Computed values

When Mo2SeTe3 (P3m1) (+2.4% biaxial strain in the (0001) plane, other dimensions held) is calculated with HSE06@PBE, the calculated VBM–CBM gap is 0.85 eV.
When PbBr2 (P63mc) is calculated with rVV10, the calculated VBM–CBM gap is 2.24 eV. Measurements on PbBr2 (Pnma) find a band gap of 4.23 eV (from exciton spectrum).
When VNbP2 (P3m1) (at 6 GPa) is calculated with GGA-PBE, the calculated VBM–CBM gap is 0.00 eV.
When ZnSnN2 (R3m) (+0.75% biaxial strain in the (11-20) plane) is calculated with PBE+D3(BJ), the calculated VBM–CBM gap is 0.00 eV.
We ran DFT-LDA on SnCd3Se2Te2 (P4mm) (+1% biaxial strain in the (001) plane) and found that its calculated VBM–CBM gap is 0.00 eV.
We ran HSE06 hybrid DFT on ZrSi3O8 (C2) and found that its calculated VBM–CBM gap is 6.96 eV.
We ran HSE06 hybrid DFT on zinc-blende GaSb (F-43m) and found that its calculated VBM–CBM gap is 0.27 eV. Experiment gives it a band gap of 0.81 eV (zincblende, 4 K).
When Ba3Pb2 (P43212) is calculated with HSE06 hybrid DFT, the calculated VBM–CBM gap is 0.61 eV.
We ran r2SCAN meta-GGA on Mg2CdZnSe4 (Pm) and found that its calculated VBM–CBM gap is 2.15 eV.
We ran rev-vdW-DF2 on TaWSe3Te (P3m1) (-1% uniaxial strain along [1-100]) and found that its calculated VBM–CBM gap is 0.00 eV.
When InGaAl2P4 (Pm) (Pm order with 46% unlike pairs) is calculated with mBJ, the calculated VBM–CBM gap is 2.19 eV.
When Na2ZnGeO4 (C2221) is calculated with PBE+D3, the calculated VBM–CBM gap is 2.67 eV.
When SnCSi6 (P-42m) (+1.5% uniaxial strain along [001]) is calculated with RPBE, the calculated VBM–CBM gap is 0.00 eV.
When MgZn2O3 (R3) is calculated with GW (G₀W₀@PBEsol), the calculated VBM–CBM gap is 2.93 eV. As measured, MgZn2O3 (alloy, P63mc) has a band gap of 3.99 eV (film, optical transmission).
When Cs3As5O9 (P31m) is calculated with HSE06 hybrid DFT, the calculated VBM–CBM gap is 4.31 eV.
When ScAlO3 (R3) (R3 order with 71% unlike pairs) is calculated with GGA-PBEsol, the calculated VBM–CBM gap is 4.53 eV.